Crystal & Symmetry & Case & Theory & Remark & Highest optical phonon frequency at Γ [cm^-1] & expt. \\
\hline
PbLi2SSe2 & Cmc21 & - & hybrid DFT (HSE06) & without LO-TO splitting & 337 & - \\
HfTe2 & P63mc & at 3 GPa & r2SCAN+D3(BJ) & without LO-TO splitting & 198 & - \\
Al2BP3 & I-4m2 & - & DFT (PBEsol) & without LO-TO splitting & 640 & - \\
YAg2Sr & Fm-3m & - & hybrid DFT (HSE06) & without LO-TO splitting & 143 & - \\
Pd2Ni & I4/mmm & - & DFT (PBEsol) & without LO-TO splitting & 239 & - \\
cotunnite-type CaH2 & - & - & PET-OMAD-S (machine-learned potential) & without LO-TO splitting & 1130 & - \\
Pb2HfZrO6 & Imm2 & - & DFT (PBEsol) & without LO-TO splitting & 796 & - \\
Pb3Sn2S4Se & R3m & - & DFT (PBEsol) & without LO-TO splitting & 231 & - \\
3R-MoSSe & - & at 6 GPa & rev-vdW-DF2 & without LO-TO splitting & 440 & MoSSe (P3m1): highest zone-centre phonon 442 cm⁻¹ (film, 1 layer, 10 K, Raman) \\
ordered Sn0.125Si0.875 & P3m1 & - & DFT (r2SCAN) & without LO-TO splitting & 495 & - \\
Al4N3P & Pm & - & PET-OMat-S (machine-learned potential) & without LO-TO splitting & 704 & - \\
NbTiGe2Si2 & C2 & - & MACE-MPA-0 (machine-learned potential) & without LO-TO splitting & 352 & - \\
W5NbTa2 & Pmm2 & - & PET-OMAD-S (machine-learned potential) & without LO-TO splitting & 286 & - \\
Sn2ScY & Amm2 & - & SevenNet-0 (machine-learned potential) & without LO-TO splitting & 156 & - \\
Pb2CrO4 & I4/mmm & on the lattice of Ba2CrO4 & DFT (PBEsol) & without LO-TO splitting & 439 & - \\
MgPd2Pt2 & Immm & - & DFT (PBEsol) & without LO-TO splitting & 286 & - \\
MoV3S5Se3 & P3m1 & on the lattice of W3MoS5Se3 & r2SCAN+D3(BJ) & without LO-TO splitting & 461 & - \\
TaVTi4Ga2 & I4/mmm & on the lattice of TaVMn4Ga2 & DFT (PBEsol) & without LO-TO splitting & 406 & - \\
Rh2CaO6 & P-31m & - & DFT (r2SCAN) & doubtful; without LO-TO splitting & 644 & - \\
Zr2HfGeO8 & P-42m & - & DFT (r2SCAN) & without LO-TO splitting & 757 & - \\
TiIrCu & Cmcm & at 7.5 GPa & PET-OMAD-S (machine-learned potential) & without LO-TO splitting & 296 & - \\
Mn2CoFe3 & P4/mmm & at 10 GPa & MEAM (force field) & without LO-TO splitting & 293 & - \\
NbAsS & Immm & - & rev-vdW-DF2 & without LO-TO splitting & 315 & - \\
TeO2 & Fdd2 & - & DFT (r2SCAN) & without LO-TO splitting & 757 & TeO2 (alpha-TeO2 tetragonal, P41212): highest zone-centre phonon 784 cm⁻¹ (single crystal, polarized Raman) \\
Al5C3N & P63mc & +3% biaxial strain in the (10-10) plane, other dimensions held & DFT (r2SCAN) & without LO-TO splitting & 821 & unstrained Al5C3N (P63mc): highest zone-centre phonon 855 cm⁻¹ (powder, Raman backscattering) \\
InZnAu4La & I-4m2 & - & hybrid DFT (HSE06) & without LO-TO splitting & 200 & - \\
Hf2La2O7 & C2/m & - & r2SCAN+D3(BJ)-ATM & without LO-TO splitting & 802 & Hf2La2O7 (pyrochlore, Fd-3m): highest zone-centre phonon 755 cm⁻¹ (powder, highest Raman-active mode, F2g, Raman spectroscopy) \\
RhLaLiSb & F-43m & - & DFT (PBEsol) & without LO-TO splitting & 301 & - \\
Ru2Mo & Cmcm & - & DFT (r2SCAN) & without LO-TO splitting & 222 & - \\
ZrAg2Cl6 & R-3 & +2% biaxial strain in the (0001) plane & rVV10 & without LO-TO splitting & 310 & - \\
zinc-blende CdTe & F-43m & -1.6% uniaxial strain along [110] & DFT (PBEsol) & without LO-TO splitting & 144 & unstrained CdTe (F-43m): highest zone-centre phonon 141 cm⁻¹ (Raman scattering) \\
InZnAu2Mg & P3m1 & - & DFT (r2SCAN) & without LO-TO splitting & 266 & - \\